Ti4Ru5Sn (space group P4/mmm), (110) surface, 4.3 Å film; r2SCAN meta-GGA; electronic DOS in a window of about ±0.2 eV centered on the Fermi energy 0.936 states/eV per atom
Zr₄ZnInC₂(11-20) surface (space group P-6m2), 8.3-Å-thick slab; DFT (PBEsol); electronic DOS in a window of about ±0.2 eV centered on the Fermi energy 0.716 states/eV per atom
Sc₂Ni₂In, thin film exposing the (100) face, approximately 7 Å thick, indexed in the ordered unit cell, with Cu on the outermost Ni sites; r2SCAN meta-GGA; electronic DOS in a window of about ±0.2 eV centered on the Fermi energy 0.708 states/eV per atom
TiCoNi₂Al₂, thin film exposing the (010) face, ca. 12 Å thick, in the ordered crystal's own setting; DFT-LDA; electronic DOS in a window of about ±0.2 eV centered on the Fermi energy 0.495 states/eV per atom
MoPt₂Ag(110) surface (space group P4/mmm), 3.9-Å-thick slab; HISS+SOC (remark: doubtful); electronic DOS in a window of about ±0.2 eV centered on the Fermi energy 0.612 states/eV per atom
MgVN₂(11-20) surface (space group R-3m), 8.7-Å-thick slab; r2SCAN meta-GGA; electronic DOS in a window of about ±0.2 eV centered on the Fermi energy 0.233 states/eV per atom; spin polarization around the Fermi energy 84.73 %; largest local spin magnetic moment μ_spin 0.925 μB
MnAl₄(110) surface (space group I4/m), 8.8-Å-thick slab; DFT-LDA; electronic DOS in a window of about ±0.2 eV centered on the Fermi energy 0.589 states/eV per atom; spin polarization around the Fermi energy -5.69 %; largest local spin magnetic moment μ_spin 1.696 μB
TiRh₂Si(100) surface (space group I4/mmm), 7.8-Å-thick slab; TM; electronic DOS in a window of about ±0.2 eV centered on the Fermi energy 0.641 states/eV per atom
Ag₂Cu₃(10-11) surface (space group R-3m), 7.0-Å-thick slab; r2SCAN meta-GGA (remark: doubtful); electronic DOS in a window of about ±0.2 eV centered on the Fermi energy 0.293 states/eV per atom
SrLaIr₂Ge₄(010) surface (space group Amm2), 11.0-Å-thick slab; v2-sregTM; electronic DOS in a window of about ±0.2 eV centered on the Fermi energy 0.607 states/eV per atom
MoReS₃Te (space group Pm), atomically thin sheet, 5L; HISS (remark: doubtful: the cells may differ in a second way, such as a distortion that only some of them made, so their differences needn't come from the stated change); electronic DOS in a window of about ±0.2 eV centered on the Fermi energy 0.452 states/eV per atom
ScNbGe, (001) film, about 7 Å thick (on the ordered crystal's own axes), with La for the outermost Sc; HISS+SOC; electronic DOS in a window of about ±0.2 eV centered on the Fermi energy 0.790 states/eV per atom
TaCoTe₂ (space group P2₁/c), atomically thin sheet, 2L; HSE06+D3(BJ); electronic DOS in a window of about ±0.2 eV centered on the Fermi energy 0.146 states/eV per atom
Ca4S3 (space group R-3m), (10-11) surface, 10.2 Å film; r2SCAN+D3(BJ)-ATM; electronic DOS in a window of about ±0.2 eV centered on the Fermi energy 0.312 states/eV per atom
BaZn₂InSn, thin film exposing the (100) face, approximately 9 Å thick, indexed in the ordered unit cell, with Ga on the outermost In sites; SOGGA; electronic DOS in a window of about ±0.2 eV centered on the Fermi energy 0.379 states/eV per atom
hexagonal diuranium trinitride(0001) surface, 11.3-Å-thick slab; r2SCAN meta-GGA; electronic DOS in a window of about ±0.2 eV centered on the Fermi energy 0.696 states/eV per atom; spin polarization around the Fermi energy 100 %; largest local spin magnetic moment μ_spin 1.285 μB
Pt5Al (space group P-62m), (10-10) surface, 4.1 Å film; r2SCAN+SOC; electronic DOS in a window of about ±0.2 eV centered on the Fermi energy 1.375 states/eV per atom
Fe₆Ga₂Al(100) surface (space group C2/m), 5.9-Å-thick slab; r2SCAN meta-GGA; electronic DOS in a window of about ±0.2 eV centered on the Fermi energy 0.516 states/eV per atom; spin polarization around the Fermi energy -27.24 %; largest local spin magnetic moment μ_spin 3.161 μB
tantalum dihydride (TaH₂) (space group Fm-3m), (111)-oriented surface, 20.8-Å-thick slab; HSE06 hybrid DFT; electronic DOS in a window of about ±0.2 eV centered on the Fermi energy 0.252 states/eV per atom
Ta₂W₃, thin film exposing the (001) face, ~8 Å thick ({100} of the parent cubic lattice), outermost W replaced by Nb; r2SCAN meta-GGA; electronic DOS in a window of about ±0.2 eV centered on the Fermi energy 1.082 states/eV per atom
W₅Ir₄Ni(101) surface (space group P4/mmm), 10.8-Å-thick slab; DFT (PBEsol); electronic DOS in a window of about ±0.2 eV centered on the Fermi energy 0.771 states/eV per atom
ScRh₆Ga₅(010) surface (space group Cmmm), 12.8-Å-thick slab; HSE06 hybrid DFT; electronic DOS in a window of about ±0.2 eV centered on the Fermi energy 0.281 states/eV per atom
Ti₂Ga₅(100) surface (space group P4/mbm), 4.5-Å-thick slab; DFT (PBEsol); electronic DOS in a window of about ±0.2 eV centered on the Fermi energy 1.216 states/eV per atom
Zr₃PtPd₂Al₃(10-10) surface (space group P-62m), 17.9-Å-thick slab; r2SCAN meta-GGA; electronic DOS in a window of about ±0.2 eV centered on the Fermi energy 0.645 states/eV per atom
LaMnSi (space group P4/nmm); DFT (PBEsol); electronic DOS in a window of about ±0.2 eV centered on the Fermi energy 0.779 states/eV per atom; spin polarization around the Fermi energy -65.46 %; largest local spin magnetic moment μ_spin 1.793 μB; vs lab value: ordered moment 3.27 μB (powder, for Mn, 1.4 K, neutron diffraction)
Ba₅Sr₂(11-20) surface (space group R-3m), 3.4-Å-thick slab; r2SCAN meta-GGA; electronic DOS in a window of about ±0.2 eV centered on the Fermi energy 2.541 states/eV per atom
Ni₃ZnAl₂(110) surface (space group P4/mmm), 4.1-Å-thick slab; HSE06 hybrid DFT; electronic DOS in a window of about ±0.2 eV centered on the Fermi energy 0.431 states/eV per atom
Ca₅PdAg₄ (space group P4/mmm); r2SCAN meta-GGA; electronic DOS in a window of about ±0.2 eV centered on the Fermi energy 0.615 states/eV per atom
Ti₅Ru₄Rh (space group P4/mmm); optB88-vdW; electronic DOS in a window of about ±0.2 eV centered on the Fermi energy 0.423 states/eV per atom
WMoGe₂Si₂ (space group P4/mmm); DFT (PBEsol); electronic DOS in a window of about ±0.2 eV centered on the Fermi energy 0.145 states/eV per atom; Hill shear modulus 170.2 GPa; E_VRH 400.0 GPa; second-order elastic constant C11 387.1 GPa; second-order elastic constant C12 120.9 GPa; second-order elastic constant C13 95.29 GPa
Mg3YCu3, (0001) film, about 9 Å thick (on the ordered crystal's own axes); HSE12s; electronic DOS in a window of about ±0.2 eV centered on the Fermi energy 0.491 states/eV per atom
Mo₂Pd₃(101) surface (space group I4/mmm), 8.1-Å-thick slab; r2SCAN meta-GGA; electronic DOS in a window of about ±0.2 eV centered on the Fermi energy 0.981 states/eV per atom